Simulation summary

| Compound | Space group | Method | Remark | Formation energy from the elements [eV per atom] | expt. |
|---|---|---|---|---|---|
| Sc2BiTe | R-3m | PBEsol | - | -0.97 | - |
| orthorhombic Cu2CdMgO4 | Cmmm | LDA | doubtful: it includes the strain energy of another functional's geometry | -1.26 | - |
| rhombohedral Zn6S5Se | R3 | HSE06 | - | -0.92 | - |
| rhombohedral Ga3In2PSb4 | R3m | PBEsol | - | -0.07 | - |
| cubic AlPtTa | F-43m | rMS-RPBEl | doubtful: it includes the strain energy of another functional's geometry | -0.71 | - |
| monoclinic GaAlFe2K2H12 | C2 | LDA | doubtful: it includes the strain energy of another functional's geometry | -0.30 | - |
| monoclinic CaGeO3 | C2/c | MS0 | doubtful: it includes the strain energy of another functional's geometry | -2.51 | CaGeO3 (P-1): formation enthalpy -1280 kJ/mol (298 K, thermochemical tables) |
| trigonal AlRe8TiZr2 | P3m1 | r2SCAN | - | -0.29 | - |
| tetragonal Au2Pd2V | I4/mmm | optB88-vdW | doubtful: it includes the strain energy of another functional's geometry | -0.15 | - |
| cubic CoIrMnGe | F-43m | PBEsol | - | -0.21 | - |
| orthorhombic AlAu2Ba6 | Fmmm | LDA | doubtful: it includes the strain energy of another functional's geometry | -0.27 | - |
| hexagonal InAuTi4C2 | P-6m2 | HSE06 | doubtful: it includes the strain energy of another functional's geometry | -0.77 | - |